Compound  Symmetry  Case  Method  Remark  Result  lab value
tetragonal Cu1 Ni1 Si2 Zr1  I4̄m2, no. 119  uniaxial [100] strain of -1.2%  DFT (r2SCAN)  -  density of states within about 0.2 eV of the Fermi energy 0.265 states/eV per atom; E(ε) − E(0) 1.268 meV per atom; uniaxial normal stress (compression negative) -2.409 GPa  -
rhombohedral Ga1 La1 Pd1 Si1  R3m, no. 160  -  PET-OMAD-S (machine-learned potential)  -  lowest Γ-point phonon frequency excluding acoustic modes (imaginary reported as negative) 95.14 cm⁻¹  -
rhombohedral Mg1 S3 Se2 Zn4  R3m, no. 160  [11̄00] axis strained by +3.6%, remaining dimensions unchanged  DFT-PBEsol  -  εs 9.5  -
monoclinic Bi2 Nb1 O8 Ta1  P2, no. 3  -  DFT (r2SCAN)  without LO-TO splitting  highest-frequency Γ mode without LO–TO splitting 757 cm⁻¹  -
tetragonal Ag1 Br4 Co1 Cu1  I4̄, no. 82  -  SOGGA  -  volume 25.9 Å³/atom  -
tetragonal As2 Hf1 Sn2 Zr1  P4mm, no. 99  -  vdW-DF-cx  -  density of states within about 0.2 eV of the Fermi energy 0.437 states/eV per atom  -
rock-salt strontium oxide  Fm3̄m, no. 225  uniaxial [001] strain of +1.5%  DFT-PBEsol  -  volume 17.0 Å³/atom  unstrained SrO (Fm-3m): volume 14.99 Å³/atom (diffraction)
tetragonal Ge2 Ir1 Ru1  P4/mmm, no. 123  -  MACE-MPA-0 (machine-learned potential)  -  Hill-averaged shear modulus GH 43.85 GPa; polycrystalline Young's modulus (Hill) 124.0 GPa; elastic tensor component C11 301.0 GPa; elastic tensor component C12 205.7 GPa; elastic tensor component C13 207.6 GPa; elastic tensor component C33 317.6 GPa  -
TiNb2Ga  P42/mmc  -  MACE-MPA-0 (machine-learned potential)  -  lowest Γ-point phonon frequency excluding acoustic modes (imaginary reported as negative) 96.84 cm⁻¹  -
orthorhombic Al1 Cu1 Ga1 Zr1  Pmmm, no. 47  -  MS2  -  calculated Eg 0.00 eV  -
orthorhombic O1 Sc4 Se3  Cmmm, no. 65  -  DFT-PBEsol  without LO-TO splitting  highest-frequency Γ mode without LO–TO splitting 360 cm⁻¹  -
tetragonal Hf4 Pd1 Pt1  P4/mmm, no. 123  [001] axis strained by +2.4%, remaining dimensions unchanged  DFT-PBEsol  doubtful  E(ε) − E(0) 5.990 meV per atom  -